A neutral Sc monovacancy in ScPt<sub>5</sub>Pd<sub>2</sub> (space group I4/mmm) (32-atom supercell, referenced to the pure elements) was studied in DFT-PBEsol (remark: doubtful: it relaxed to a cell whose proportions differ from the given one's by over 8%), where its formation energy equals 5.22 eV.
Within HISS, the (110) face of CaSn<sub>2</sub>S<sub>5</sub> (space group P-1) (7.7 Å thick) is found to have a calculated smallest direct gap of 1.994 eV.
The (010) face of In<sub>4</sub>GaP<sub>4</sub>Sb (space group Imm2) (6.3 Å thick) was studied in DFT-HSE06, where its ionization potential (IP) equals 4.82 eV.
Within DFT-r2SCAN, NbAu<sub>2</sub> (space group Cmcm) is found to have a V/N of 17.4 Å³/atom. In the lab, NbAu2 (P6/mmm) shows a volume of 16.89 Å³/atom (diffraction).
Within DFT-PBEsol, a neutral Zn monovacancy (site 2 of 4) in IrCuZn<sub>6</sub> (space group Pmm2) (32-atom supercell, referenced to the pure elements) is found to have a formation energy of 0.88 eV.
The (110) face of K<sub>3</sub>CrH<sub>6</sub> (space group Fm-3m) (8.9 Å thick) was studied in BLYP, where its total magnetic moment per atom equals 0.30 Bohr magnetons per atom.
Within DFT-PBEsol, a Ba-on-K substitution in KTlCl<sub>2</sub> (space group R3m) (1 of 7 replaced) is found to have an energy of substitution of -0.65 eV.
Y<sub>9</sub>Al<sub>3</sub>S<sub>2</sub>O (space group P-3m1) was studied in SevenNet-0 (machine-learned potential), where its E<sub>form</sub> equals -1.04 eV per atom.
Within DFT-PBEsol, Bi<sub>3</sub>O<sub>4</sub>I (space group P4/mmm) is found to have a calculated band-gap energy of 1.09 eV.
Within DFT-r2SCAN, In substituting for Sn in SnGe2N4 (space group I-42d) (1 in 4) is found to have a net spin magnetic moment per cell of 1 μ_B and a largest local magnetic moment (spin contribution) of 0.087 μ_B.
Within DFT (LDA), the (110) surface of Ir3Se2Te4 (space group C2/m) (15.4 Å film) (remark: doubtful: it includes the strain energy of another functional's geometry) is found to have a surface energy of 1.48 J/m^2.
A slab cut parallel to the (100) plane of Ba<sub>2</sub>OHI (thickness: approx. 12 Å, indexing: ordered cell, substitution: Sr for outermost Ba) was studied in sX-LDA, where its conduction band minimum below the vacuum level equals 1.67 eV.
The (100) face of ZrGaSe (space group P4/nmm) (9.1 Å thick) was studied in MACE-MPA-0 (machine-learned potential), where its surface energy equals 1.11 J/m^2.
Within DFT-HSE06, the (010) face of Cu<sub>2</sub>ZnSiS<sub>3</sub>Se (space group Cm) (14.8 Å thick) is found to have an ionization potential (IP) of 6.33 eV.
Within RS-DDH, NaLiScSbS<sub>4</sub> (space group P2/m) is found to have a calculated band-gap energy of 2.08 eV.
Within GAM, a C-on-N substitution (site 1 of 3) in ZrNb<sub>5</sub>N<sub>6</sub> (space group P-6m2) (1 of 24 replaced) (remark: doubtful: it includes the strain energy of another functional's geometry) is found to have an energy of substitution of 1.15 eV.